Calculated properties

crystal	space group	case	theory	remark	electron work function [eV]	expt.
WMoSi4	C2/m	(100) surface, 4.0 Å film	DFT (PBE)	-	4.57	-
WSi2	-	(001) film, about 8 Å thick, with As for the outermost Si	DFT (PBE)	-	4.91	-
AgP2BiSe6	-	neutral P vacancy (V_P) (site 1 of 2) in a sheet, 30-atom host supercell	DFT (PBE)	-	5.36	-
(001)-oriented rocksalt scandium monophosphide surface	Fm-3m	15.9 Å thick film	DFT (PBE)	-	4.41	-
(11-20)-oriented AlB2-type niobium diboride surface	-	10.8 Å thick film	WC	-	4.75	NbB2 (P6/mmm): work function 4.03 eV (extrapolated to 0 K from linear high-temperature dependence)
(100)-oriented HfZrTi2N4 surface	I4/mmm	11.0 Å thick film	DFT (PBE)	-	2.25	-
NbW	Cmmm	(100) surface, 9.6 Å film	DFT (PBE)	-	3.87	-
hafnium digermanide (HfGe2)	-	(001)-oriented slab, ~9 Å thick	DFT (PBEsol)	-	4.28	-
(11-20)-oriented WMoN2 surface	P3m1	4.3 Å thick film	DFT (PBE)	-	3.36	-
rock-salt TaC	Fm-3m	(001) surface, 6.7 Å film	DFT (PBEsol)	-	3.86	work function 4.3 eV ((001) face, experiment quoted from Aizawa)
ZnPbNP	P3m1	(11-20) surface, 5.7 Å film	PBE+D3(BJ)	-	5.21	-
(11-20)-oriented ε-elemental iron surface	-	3.6 Å thick film	DFT (PBEsol)	doubtful	4.59	Fe (Im-3m): work function 4.81 eV
hcp Hf	P63/mmc	(0001) surface, 7.6 Å film	WC	-	4.35	Hf (P63/mmc): work function 3.65 eV (value at 0 K, vacuum thermionic emission)
SrZrTe6	Amm2	free-standing 2D crystal, 2-layer	PBE+D3(BJ)	doubtful	4.27	-
tin(II) oxide (SnO)	-	N at the O position (N_O) in a sheet, substitution level 1/18	DFT (LDA)	-	4.95	-
α-TiCl3	R-3	sheet, 1 layer	PBE+D3(BJ)	-	5.20	-